Simulation summary

TaPd2Al (P4/mmm); PBEsol; electronic density of states near the Fermi level (within about 0.2 eV) 0.617 states/eV per atom; ⟨vF⟩ 5.253 10⁵ m/s; shear modulus (VRH average) 78.46 GPa; Young's modulus (Voigt–Reuss–Hill average) 208.3 GPa; second-order elastic constant C11 287.5 GPa; second-order elastic constant C12 138.9 GPa
BaCd2N2 (P-3m1); WC; calculated band gap Eg 0.00 eV
Cu2InN (R-3m); HSE06; formation energy 0.68 eV/atom
beta-As2Te3 (R-3m), -4.5% uniaxial strain along [0001], other dimensions held; r²SCAN+D3(BJ) (remark: without LO-TO splitting); highest phonon wavenumber at q = 0 (without LO–TO splitting) 205 1/cm; vs measured: unstrained As2Te3 (R-3m): highest zone-centre phonon 198.3 cm⁻¹ (powder, 295 K, Raman scattering)
SrPbHf2O6 (Imm2), +2% [001] uniaxial strain; r2SCAN; elastic strain energy 3.841 meV per atom; uniaxial stress σ (positive in tension) 4.409 GPa
ordered Mo0.75W0.25N2 (P-6m2); PBEsol (remark: doubtful: two programs disagree under PBEsol); formation energy -0.50 eV/atom
Sc2HfCu (P4/mmm), +0.5% uniaxial strain along [001]; PBEsol; lowest optical-branch frequency at the BZ center (negative for an imaginary mode) 105.4 1/cm
ordered YNiGe0.5Si0.5 (P-6m2), in the unit cell of La2Ni2GeSi; HSE06; electronic density of states near the Fermi level (within about 0.2 eV) 0.536 states/eV per atom
MoSi2-type Au2Al, (001) biaxial strain, ε = -0.5%; PBEsol (remark: without LO-TO splitting); highest phonon wavenumber at q = 0 (without LO–TO splitting) 205 1/cm
NiO2 (P63mc), (0001) biaxial strain, ε = +1.5%; vdW-DF-cx (remark: doubtful: it relaxed to a cell whose proportions differ from the given one's by over 8%); calculated minimum vertical band gap 0.852 eV
Mg2ZnHg3Se3Te3 (Cm); r2SCAN (remark: without LO-TO splitting); highest phonon wavenumber at q = 0 (without LO–TO splitting) 237 1/cm
OsPt5 (Cmmm); r²SCAN+rVV10; electronic density of states near the Fermi level (within about 0.2 eV) 1.215 states/eV per atom
Cr3C (Immm); MACE-MPA-0 (machine-learned potential); lowest optical-branch frequency at the BZ center (negative for an imaginary mode) 160.9 1/cm
BiInO3 (Pnma); HSE06; calculated band gap Eg 3.65 eV
Ga7P2As3Sb2 (R3m); PBEsol; formation energy -0.24 eV/atom
GeBiTe3 (P-31m); r²SCAN+rVV10 (remark: doubtful: it includes the strain energy of another functional's geometry); formation energy -0.19 eV/atom
Ga2Al2BSb5 (R3m); PBEsol; volume 26.6 A^3/atom
Ti2PdAg (Fm-3m); HSE06; formation energy -0.21 eV/atom
CdMg5S5Se (P3m1); r²SCAN+D3(BJ) (remark: doubtful: it includes the strain energy of another functional's geometry); formation energy -1.52 eV/atom
chalcopyrite MgSnAs2 (I-42d); PBEsol; shear modulus (VRH average) 21.47 GPa; Young's modulus (Voigt–Reuss–Hill average) 56.53 GPa; second-order elastic constant C11 69.70 GPa; second-order elastic constant C12 41.63 GPa; second-order elastic constant C13 42.63 GPa
AuAg (R-3m); PBEsol; resistivity ρ at 300 K 2.3 μΩ-cm
ZrAgGe2 (P4/nmm); LDA (VWN) (remark: doubtful); electronic density of states near the Fermi level (within about 0.2 eV) 0.445 states/eV per atom
KNaTiF6 (P312), +2% biaxial strain in the (10-10) plane; GW (G₀W₀@r²SCAN); calculated minimum vertical band gap 9.933 eV
Hg2MnZnS2Se2 (P1); M06-SX; largest atomic spin magnetic moment 4.516 μB
Rb2YScSe4 (P2/m), +1.2% [001] uniaxial strain; PET-OMAD-S (machine-learned potential); volume 28.3 A^3/atom
ordered YTa0.5Nb0.5O4 (C2); PET-OMAD-S (machine-learned potential); shear modulus (VRH average) 71.27 GPa; Young's modulus (Voigt–Reuss–Hill average) 185.4 GPa; max. Γ phonon freq. (computed cell) 796.0 1/cm; mixing enthalpy with respect to C2/c YTaO4 and C2/c YNbO4 -0.160 meV per atom; νH 0.301; isotropic aggregate VP 6.139 km/s
tetragonal SrSnO3 (I4/mcm); DD-PBE0; calculated band gap Eg 4.24 eV; vs measured: SrSnO3 (Pnma): band gap 4.0 eV (approximate value)
CuIn3Sb2Te2 (P-4m2), -1% [100] uniaxial strain; rev-vdW-DF2; elastic strain energy 0.162 meV per atom; uniaxial stress σ (positive in tension) -0.412 GPa
K3AlGa2Sb3H3 (Cm); r²SCANh (remark: doubtful: it includes the strain energy of another functional's geometry); mixing enthalpy with respect to R3m KAlSbH and R3m KGaSbH 1.186 meV per atom
Cs2SiS3 (C2/m), under uniaxial strain of -2.25% in the [010] direction, other dimensions fixed; r2SCAN; avg. NN distance rNN 2.571 Å; shortest Cs–neighbor distance in the first coordination shell 3.469 Å; largest Cs–ligand distance in the first coordination shell 3.907 Å
Zr2Ti2PbSb (I4mm); HSE06; electronic density of states near the Fermi level (within about 0.2 eV) 0.607 states/eV per atom; shear modulus (VRH average) 57.76 GPa; Young's modulus (Voigt–Reuss–Hill average) 149.4 GPa; second-order elastic constant C11 162.5 GPa; second-order elastic constant C12 101.6 GPa; second-order elastic constant C13 88.90 GPa
Hf2NbSe2Te4 (P3m1), +0.5% [11-20] uniaxial strain; TM; electronic density of states near the Fermi level (within about 0.2 eV) 0.404 states/eV per atom